Crystal, Space group, Case, experimental value, Functional, Remark, Result
Sr₂CrO₃, "Immm, no. 71", -, -, hybrid DFT (HSE06), -, theoretical energy band gap 1.50 eV
H2CuSe2O6, P21/c, "Ag substituting for Cu, 1 in 4", -, DFT-PBEsol, "not the ground state; doubtful: the cells may be in different spin or electronic states, so their differences needn't come from the stated change", M_tot per cell 2 μB
Fe₂NiGa, "I4/mmm, no. 139", "(100) surface, 3.5 Å film", -, DFT-PBEsol, -, γ_surf 2.27 J m-2
GeSiN2O, Cc, -, -, MACE-MPA-0 (machine-learned potential), -, ΔHf -1.19 eV per atom
Li₂BaMnV₂O₈, "P3̄, no. 147", "point defect v_O⁰ (4-fold site), 42-atom cell", -, r2SCAN+rVV10, -, theoretical largest energy gap near the Fermi level 1.146 eV; theoretical occupied-unoccupied gap 1.146 eV
RhTeBr, "P3m1, no. 156", "point defect Mn_Rh, 1 in 9", -, DFT (LDA), -, M_tot per cell 3.959 μB; highest spin moment of any atom 3.678 μB
NbCo5, Cmmm, "(100) surface, 3.6 Å film", -, PBEsol+DMFT, -, highest long-lived on-site d-electron moment in the paramagnetic (PM) phase 1.187 μB; largest instantaneous d-shell magnetic moment 1.815 μB; quasiparticle mass renormalisation 3.422
Nb₄GaC₃, "P6₃/mmc, no. 194", -, -, DFT-PBEsol, -, bulk modulus 235 GPa
Li2PtBr6, P-31m, "sheet, 2 layers", -, r2SCAN+D3(BJ), -, E_vac − E_CBM 5.22 eV
Y₆PSe₃S₂, "C2/m, no. 12", "(010) surface, 5.9 Å film", -, DFT-PBEsol, doubtful, D(E) averaged from about 0.2 eV below to about 0.2 eV above EF 0.475 states/eV per atom
InAl3N4, Pm, "neutral N vacancy (site 6 of 8), 32-atom cell, from the pure elements", -, SevenNet-0 (machine-learned potential), -, defect formation energy 4.38 eV
Be2SnGeP4, I-4, "(100) surface, 10.5 Å film", -, DFT-PBEsol, "doubtful: the cells may differ in a second way, such as a distortion that only some of them made, so their differences needn't come from the stated change", E_vac − E_CBM 4.34 eV
CdZn₂Te₃, "Imm2, no. 44", "(010) surface, 19.7 Å film", -, bond-order (force field), -, γ_surf 0.71 J m-2
Ti₅AuIn₄, "P4/mmm, no. 123", -, -, DFT-PBEsol, -, min. optical phonon freq. at Γ (imag. as negative) 47.83 cm^-1
In₂Te, "Cmcm, no. 63", "(010) surface, 6.5 Å film", -, hybrid DFT (HSE06), doubtful: it includes the strain energy of another functional's geometry, γ_surf 0.25 J m-2
ScAgSe₂, "P3̄m1, no. 164", -, -, DFT (r2SCAN), -, mean atomic volume 21.8 Å³/atom
Pd2NiSiGe3, Cm, -, -, hybrid DFT (HSE06), doubtful: it includes the strain energy of another functional's geometry, "E_mix (ref. Pd₂NiGe₄ and Pd₂NiSi₄, both R3̄m) 7.300 meV per atom"
LaSn, -, "film, in (001) orientation,, about 13 Å thick, with Eu for the outermost La", -, DFT-PBEsol, -, mean NN distance 3.116 Å; out-of-plane distance between the outermost atoms 11.21 Å; nearest-neighbour separation between a substitutional atom and the host film 3.334 Å
ZnHfN2, P3m1, "(11-20) surface, 4.8 Å film", -, r2SCAN+rVV10, -, theoretical energy band gap 2.02 eV
Hf₂MoRu, "P4/mmm, no. 123", "(110) surface, 6.8 Å film", -, PET-OMat-S (machine-learned potential), -, γ_surf 2.11 J m-2
VCr, Cmmm, "(010) surface, 10.4 Å film", -, mBEEF, -, γ_surf 2.91 J m-2
scheelite-type barium tungstate, "I4₁/a, no. 88", "point defect Cu_W, 25% Cu", -, PBEsol+SOC, -, theoretical largest energy gap near the Fermi level 2.968 eV; theoretical occupied-unoccupied gap 0.000 eV
TiMoSeTe₃, "C2/m, no. 12", "isolated sheet, 1 layer", -, r2SCAN+rVV10, -, cleaving energy 0.41 J m-2
Sc3Se, Pnma, "In substituting for Sc (14-fold site), 1 in 24", -, rev-vdW-DF2, -, D(E) averaged from about 0.4 eV below to about 0.4 eV above EF 1.036 states/eV per atom
RaCrS₂, -, "film, in (001) orientation,, about 9 Å thick (on the ordered crystal's own axes), with O for the outermost S", -, DFT (r2SCAN), -, D(E) averaged from about 0.2 eV below to about 0.2 eV above EF 0.140 states/eV per atom; spin polarization near the Fermi level 98.15 %; highest spin moment of any atom 2.939 μB
Ta₄VGe₃, "C2/c, no. 15", "point defect Ge_Ta⁰, 32-atom cell, from the pure elements", -, DFT-PBEsol, -, defect formation energy 1.74 eV
rock-salt HfN, Fm-3m, -, volume 11.53 Å³/atom (diffraction), hybrid DFT (HSE06), -, mean atomic volume 11.5 Å³/atom
CdZn₃Te₄, "Pmm2, no. 25", "point defect V_Zn⁰ (site 1 of 2), 32-atom cell, from the pure elements", -, DFT (r2SCAN), doubtful, defect formation energy 2.44 eV
TiIr2RhAl4, R-3m, -, -, PET-OMat-S (machine-learned potential), not the ground state; without LO-TO splitting, maximum zone-center phonon frequency (no LO-TO splitting) 357 cm^-1
A15 V₃Ir, "Pm3̄n, no. 223", -, volume 13.70 Å³/atom (diffraction), DFT-PBEsol, -, mean atomic volume 13.2 Å³/atom
NaGaGeO₄, "I4̄, no. 82", -, -, hybrid DFT (HSE06), -, length of lattice vector a 5.091 Å; cell parameter along the c axis 7.847 Å
IrCoPt, I4mm, "Au substituting for Ir, 1 in 18", -, DFT-PBEsol, -, ΔE_sub 0.55 eV